Calculated properties

Calculations on NbOTe (Pmn21) with PET-OMat-S (machine-learned potential) yield a volume of 18.5 Å³/atom.

Calculations on tetragonal Ca$_{6}$N$_{2}$PSb (P4/mmm) with PBEsol yield a lowest optical phonon at the zone centre (negative if imaginary) of 91.52 cm⁻¹.

With r2SCAN, we obtain for tetragonal yttrium tantalate (P-4m2) (remark: without LO-TO splitting) a top optical phonon of 677 cm-1. When YTaO4 (C2/c) is measured, the highest zone-centre phonon is 825 cm⁻¹ (powder, Raman at room temperature).

Calculations on half-Heusler LuNiBi with PBE yield a shear modulus (Hill average) of 48.23 GPa, a Young's modulus (Hill average) of 120.8 GPa, an elastic constant C11 of 157.4 GPa, an elastic constant C12 of 43.26 GPa, an elastic constant C44 of 43.11 GPa and a Poisson's ratio (Hill average) of 0.252.

Calculations on Mg4Se3S (Pm-3m) (+1.2% shear strain between [001] and [110]) with rev-vdW-DF2 yield a calculated band gap of 1.92 eV.

Calculations on wurtzite indium nitride (+0.75% uniaxial strain parallel to [1-100]) with LDA yield a lowest optical phonon at the zone centre (negative if imaginary) of 84.73 cm⁻¹.

With PBEsol, we obtain for tetragonal CaPbZr$_{2}$O$_{6}$ (I-42m) a hole mass (harmonic mean over directions) of 1.220 m_e.

Calculations on Zr3Mo3Bi2 (R32) with optB86b-vdW yield a calculated band gap of 0.00 eV.

With PBEsol, we obtain for hexagonal CuC$_{6}$ (P6/mmm) (in the AuC$_{6}$ lattice) a calculated band gap of 0.00 eV.

With PBE, we obtain for chalcopyrite magnesium silicon nitride (-0.5% uniaxial strain parallel to [001]) a hole mass (harmonic mean over directions) of 1.446 m_e.

With PW91, we obtain for rhombohedral InGaO$_{3}$ (R32) a calculated band gap of 1.40 eV. As measured, InGaO3 (β-Ga2O3 type, C2/m) has a band gap of 3.3 eV (approximate).

Calculations on YAlO3 (R-3) with MACE-MPA-0+D3(BJ) (machine-learned potential) yield a shear modulus (Hill average) of 71.79 GPa, a Young's modulus (Hill average) of 189.8 GPa, an elastic constant C11 of 297.1 GPa, an elastic constant C12 of 150.8 GPa, an elastic constant C13 of 101.2 GPa and an elastic constant C33 of 300.7 GPa.

Calculations on rhombohedral NiAl$_{4}$ (R-3m) with EAM (force field) (remark: doubtful: it relaxed to a cell whose proportions differ from the given one's by over 8%) yield a volume of 15.6 Å³/atom.

With PET-OMat-S (machine-learned potential), we obtain for trigonal YbGeP$_{2}$ (P3m1) (remark: doubtful: the cells may differ in a second way, such as a distortion that only some of them made, so their differences needn't come from the stated change) a lowest optical phonon at the zone centre (negative if imaginary) of 75.85 cm⁻¹.

Calculations on tetragonal InAuP$_{2}$ (P-4m2) (in the InGaP$_{2}$ lattice) with PW91 yield a density of states within about 0.2 eV of the Fermi level of 0.466 states/eV per atom and a mean Fermi velocity of 6.493 10⁵ m/s.

With PBE, we obtain for monoclinic Pb$_{2}$SeTe (Pm) (+1.5% equibiaxial strain in (010)) a volume of 33.5 Å³/atom.

Calculations on trigonal Bi$_{3}$TeSe$_{2}$ (P-3m1) (+1.5% equibiaxial strain in (0001)) with GFN1-xTB (tight binding) yield an energy relative to the unstrained cell of 2.325 meV/atom and a mean in-plane stress, positive in tension of 0.878 GPa.

With PBE, we obtain for antifluorite rubidium monoxide (Fm-3m) a volume of 27.3 Å³/atom. Experimentally, it has a volume of 25.52 Å³/atom (diffraction).

Calculations on tetragonal NaCuO (I4/mmm) (-1.2% equibiaxial strain in (001)) with SevenNet-0 (machine-learned potential) yield an energy relative to the unstrained cell of 1.621 meV/atom and a mean in-plane stress, positive in tension of -1.428 GPa.

Calculations on Ti2TaWN4 (P3m1) (+1.5% biaxial strain in the (0001) plane) with PBEsol yield a strain normal to the (0001) plane of -0.489 %.

With PBEsol, we obtain for 21R-SiC (R3m) (-0.75% uniaxial strain along [1-100]) a hole mass (harmonic mean over directions) of 0.677 m_e, an energy relative to the unstrained cell of 0.861 meV/atom and a uniaxial stress, positive in tension of -3.498 GPa. Experiment gives unstrained SiC (4H, P63mc) a hole mass of 1 m_e (300 K).

With PBEsol, we obtain for Hf2ZrNbO8 (Pmm2) (+2% uniaxial strain along [100], other dimensions held) an energy relative to the unstrained cell of 4.927 meV/atom and a uniaxial stress, positive in tension of 7.685 GPa.

Calculations on FeCo2Te4 (C2/m) (at 10 GPa) with revPBE yield a density of states within about 0.2 eV of the Fermi level of 0.649 states/eV per atom, a spin polarisation near the Fermi level of -1.46 % and a largest spin moment on one atom of 0.553 μB.

Calculations on orthorhombic TaWMo$_{2}$Se$_{8}$ (Pmm2) (+2.25% shear, axes [100] and [001]) with PBE+D3(BJ) yield a mean distance to the nearest neighbour of 2.536 Å, a shortest distance from W to its first shell of neighbours of 2.533 Å and a longest distance from W to its first shell of neighbours of 2.548 Å.

Calculations on Mg2AuCu3 (R-3m) (+0.75% biaxial strain in the (0001) plane) with PBE yield a volume of 15.9 Å³/atom.

Calculations on monoclinic GeSi$_{7}$C$_{8}$ (Cm) with GFN1-xTB (tight binding) yield a calculated smallest direct gap of 2.705 eV.

With PBEsol, we obtain for cubic titanium (Fm-3m) (-0.8% uniaxial strain parallel to [110]) a density of 4.782 g/cm³, a mean distance to the nearest neighbour of 2.844 Å, a shortest distance from Ti to its first shell of neighbours of 2.844 Å, a longest distance from Ti to its first shell of neighbours of 2.870 Å and a mean transverse strain of 0.285 %. In the lab, unstrained Ti (phase not stated) shows a density of 4510 kg/m³, or 4.51 g/cm³ (100 K).

With LDA, we obtain for trigonal InAlAsSb (P3m1) (-1% uniaxial strain parallel to [11-20]) (remark: doubtful) a density of states within about 0.2 eV of the Fermi level of 0.045 states/eV per atom.

With LDA (VWN), we obtain for cubic chromium diselenide (Fd-3m) a calculated band gap of 0.00 eV. As measured, CrSe2 (1H (trigonal prismatic) monolayer, P63/mmc) has a band gap of 0.75 eV (monolayer, film, nanostructure, scanning tunneling spectroscopy).

With PBEsol, we obtain for monoclinic WMo$_{5}$N$_{6}$ (C2/m) a density of states within about 0.4 eV of the Fermi level of 0.460 states/eV per atom.

Calculations on tetragonal Fe$_{2}$ZrSi$_{2}$ (I4/mmm) with r2SCAN yield a density of states within about 0.2 eV of the Fermi level of 0.686 states/eV per atom.

With PBE, we obtain for AuGaTe2 (P4/mmm) (P4/mmm order with 50% unlike pairs) an energy of formation of -0.14 eV/atom.